DFT results

[PET-OMat-S (machine-learned potential)] intermetallic MnFe (space group Cmme, No. 67): volume = 11.3 Å³/atom
[HSE06] barium scandium oxide (Ba2Sc2O5) (space group P4/mmm, No. 123): volume = 15.7 Å³/atom
[EAM (force field)] Pt2AgCu4 (space group R3m): volume = 13.3 Å³/atom
[CHGNet 0.3.0 (machine-learned potential)] intermetallic Cu2NiSn (space group P4/mmm, No. 123), uniaxially strained by -3% along [110]: volume = 13.7 Å³/atom; vs measured: unstrained Cu2NiSn (Fm-3m): volume 13.26 Å³/atom (diffraction)
[optB88-vdW] Li4NCl (space group R-3m, No. 166): volume = 12.5 Å³/atom
[r2SCAN] intermetallic Hf3VCo4 (space group P4/mmm, No. 123) (remark: doubtful): volume = 14.9 Å³/atom
[PET-OMat-S (machine-learned potential)] intermetallic MnRu3 (space group Pmmn, No. 59): volume = 13.1 Å³/atom
[optB86b-vdW] Pt7Pd (space group Fm-3m), at 3 GPa: volume = 15.1 Å³/atom
[MACE-MPA-0 (machine-learned potential)] Y6CAs2S3 (space group C2/m, No. 12): volume = 21.9 Å³/atom
[TM] InSH (space group P-6m2, No. 187): volume = 14.3 Å³/atom
[PBEsol] CN (space group Pnnm, No. 58), at 8 GPa: volume = 6.0 Å³/atom
[PBEsol] β-Nb2C (space group P-31m, No. 162): volume = 13.7 Å³/atom
[r²SCAN+rVV10] TiHf2S3Se3 (space group R3, No. 146): volume = 22.7 Å³/atom
[vdW-DF3-opt1] potassium niobium oxide (KNbO3) (space group Amm2, No. 38): volume = 12.9 Å³/atom; vs measured: volume 12.94 Å³/atom (diffraction)
[r2SCAN] cadmium aluminum bismuth oxide (Cd2AlBiO6) (space group R3, No. 146): volume = 11.8 Å³/atom
[r²SCAN+D3(BJ)] BiSb7O12 (space group P1, No. 1) (remark: doubtful: it relaxed to a cell whose proportions differ from the given one's by over 8%): volume = 16.5 Å³/atom
[SevenNet-l3i5+D3(BJ) (machine-learned potential)] HfSn4S8Se2 (space group C2/m, No. 12), +3% equibiaxial strain in (001): volume = 23.5 Å³/atom
[N12] Hf3V2C3N2 (space group I4/mmm, No. 139): volume = 10.5 Å³/atom
[SevenNet-0 (machine-learned potential)] niobium tungsten silicide (Nb6WSi) (space group Pm-3, No. 200): volume = 17.5 Å³/atom
[PBEsol] Cs2RbNbOF5 (space group I4mm, No. 107), +2% equibiaxial strain in (100): volume = 20.8 Å³/atom
[PET-OMat-S (machine-learned potential)] rutile MoO2 (space group P42/mnm), -0.75% biaxial strain in the (110) plane: volume = 11.8 Å³/atom; vs measured: unstrained MoO2 (P42/mnm): volume 11.02 Å³/atom (diffraction)
[r2SCAN] lanthanum ruthenium osmium silicide (LaRuOsSi2) (space group I-4m2, No. 119): volume = 17.9 Å³/atom
[PBEsol] intermetallic Co5Pd (space group P-3m1, No. 164): volume = 11.2 Å³/atom
[SevenNet-l3i5 (machine-learned potential)] lutetium copper oxide (Lu2CuO4) (space group I4/mmm, No. 139): volume = 11.8 Å³/atom